Q: What does LAK give for tetragonal O3RuSr (I4/mcm, no. 140) (remark: doubtful: it includes the strain energy of another functional's geometry)?
A: The formation enthalpy is -2.16 eV atom⁻¹.

Q: What does SCAN give for VTaO4 (P21)?
A: The magnetic moment is 0.33 Bohr magnetons per atom.

Q: What does PBE+D3(BJ) give for IrTe2 (P-3m1) (+1% biaxial strain in the (0001) plane)?
A: The density of states within about 0.2 eV of the Fermi energy is 0.584 states/eV per atom, the avg. Fermi velocity v_F is 5.885 10⁵ m/s, the strain energy per atom is 2.453 meV atom⁻¹ and the mean in-plane normal stress in the tension-positive convention is 1.640 GPa.

Q: What does WC give for MgZnO2 (Cm) (Cm order with 44% unlike pairs)?
A: The E_rel (reference: Cm ordering, 56% unlike pairs) is 1.701 meV atom⁻¹.

Q: What does r²SCAN give for BRe3 (Cmcm, no. 63) (at 15 GPa)?
A: The d_max from Re to its first coordination shell is 2.220 Å and the volumetric change is -3.439 %.

Q: What does PBEsol give for β-N4Si3?
A: The minimum optical phonon frequency ω_min at the Γ point (imaginary modes negative) is 174.4 1/cm.

Q: What does PET-OMat-S (machine-learned potential) give for hexagonal LiO (P63/mmc, no. 194) (+1.5% biaxial strain in the (0001) plane)?
A: The volume per atom is 8.5 Å³/atom.
Measurements on unstrained LiO (P63/mmc) find a volume of 8.47 Å³/atom (diffraction).

Task: estimate the PBE+U result for BaCr3Mn4O12 (R-3, no. 148).
Answer: formation enthalpy -2.09 eV atom⁻¹